First-principles data

GaAlAsSb (R3m, rhombohedral), Ge on the Al site (Ge_Al), substitution level 1/7
functional: DFT (PBE)
theoretical maximum bandgap in the neighbourhood of the Fermi energy: 0.256 eV
theoretical energy gap between occupied and unoccupied states: 0.000 eV

spinel CdIn2S4
functional: MACE-MPA-0 (machine-learned potential)
volume: 24 Å³ per atom
experiment: volume 22.48 Å³/atom (diffraction)

Hf4GeSiN8 (C2/m, monoclinic)
functional: DFT (LDA)
remark: doubtful: it includes the strain energy of another functional's geometry
mixing energy relative to Ge5SiN8 and Hf5SiN8 in the R-3m structure: 81.58 meV atom⁻¹

o-HfO2 (Pca2_1, orthorhombic), (010) slab, slab thickness = 10.0 Å
functional: HSEsol
theoretical E_g: 5.0 eV
experiment: bulk HfO2 (amorphous): band gap 5.7 eV (electron energy loss spectroscopy)